First-principles data

L10 iron platinum
functional: DFT-r2SCAN
V/N: 13.9 Å^3/atom
measured: volume = 13.80 Å³/atom (diffraction)

monoclinic ferrous oxide (FeO) in #15
functional: spin-polarised G₀W₀@HSE06 (with PBEsol+U's spin-orbit coupling added)
conduction band edge spin splitting (HSE06+G0W0 with SOC): 0.00 eV
G0W0(HSE06) quasiparticle gap including SOC: 2.39 eV
onset of unoccupied d states measured from EC (G0W0+SOC, HSE06 starting point): 1.17 eV

BaCd2P2 in P-3m1, light: sun, lifetime: 1, gap: HSE06, bands: semilocal
functional: HSE06, with r2SCAN's spin-orbit correction
calculated bandgap of the PV cell absorber: 1.52 eV
measured: band gap = 1.46 eV (powder, photoluminescence)

monoclinic calcium pyrotantalate (Ca2Ta2O7) in #4
functional: DFT-HSE06
calculated energy band gap: 4.92 eV

monoclinic CsAlS2 (cesium aluminum sulfide) in #15
functional: DFT-r2SCAN
formation enthalpy: -1.56 eV/atom

tetragonal LaMn4Si2 (lanthanum manganese silicide) in #136
functional: DFT-r2SCAN
bulk modulus K: 80 GPa

orthorhombic Li4Sr3P4 (lithium strontium phosphide) in #71
functional: LAK
V/N: 20.2 Å^3/atom

NaPF6 in Fm-3m
functional: AFQMC on the volume (with the RPA's size correction)
volume from auxiliary-field quantum Monte Carlo: 14.83 Å^3/atom
auxiliary-field quantum Monte Carlo correction to the volume: 1.6 %
measured: volume = 13.79 Å³/atom (diffraction)

Mo2Mn3Si in P63/mmc, (10-11) surface
functional: DFT-r2SCAN
surface energy: 2.40 J/m^2

monoclinic FeCoAs4 (iron cobalt arsenide) in #10, (010) surface plane
functional: DFT-r2SCAN
surface energy: 1.19 J/m^2

Ca2Fe7O11 in C2/m
functional: r2SCANh
V/N: 10.4 Å^3/atom

Ruddlesden–Popper Sn2Ba3O7
functional: AFQMC on cohesion (with the RPA's size correction)
AFQMC cohesive energy: 5.21 eV/atom
relative correlation contribution to the cohesive energy: 40 %